ordered In₀.₂₅Ga₀.₇₅As (Cm), point defect Sn_As (site 1 of 8), 1 out of 24 by PBEsol -> lattice constant a 7.088 Å, lattice constant b 4.093 Å, lattice constant c 26.87 Å, mean distance from the doped site to its 4 nearest neighbours 2.585 Å, change in volume per atom 0.969 %
HfTa₂ZrSi₄ (Pmm2), point defect Nb_Ta (site 1 of 2), +2% biaxial strain in the (001) plane ({10-10} of the parent hexagonal lattice), 12.5% Nb doping by PBE -> lattice constant a 3.107 Å, lattice constant b 8.723 Å, lattice constant c 5.115 Å, mean distance from the doped site to its 12 nearest neighbours 2.883 Å, change in volume per atom -0.053 %
TiTaSiGe(010) (Cm), 3.6 Å slab by PBE -> density of states within about 0.2 eV of the Fermi level 1.058 states/eV per atom
Sb₂Se₃ (Pnma), two-dimensional (2D) nanosheet, 2-layer by LDA -> ionization energy 5.21 eV; vs expt.: Sb2Se3 (orthorhombic, Pbnm setting, Pnma): ionisation energy = 5.13 eV ((100) face, XPS valence band edge and secondary electron cut-off)
MgO₂(112̄0) (R3̄m), 7.9 Å slab by PBEsol -> surface energy 1.51 J/m2
GeSi3 (P3m1), (11-20) surface, 15.6 Å film, hydrogen-capped by PBE -> distance between the film's outermost nuclei other than H 13.69 Å, shortest distance between two atoms other than H 2.358 Å
scheelite-type CaZnF₄(001), 5.6 Å slab by PBE -> electron affinity 3.17 eV
ordered Ga₀.₇₅Al₀.₂₅As(010) (Cm), 5.9 Å slab by PBE (remark: doubtful: it includes the strain energy of another functional's geometry) -> surface energy 0.56 J/m2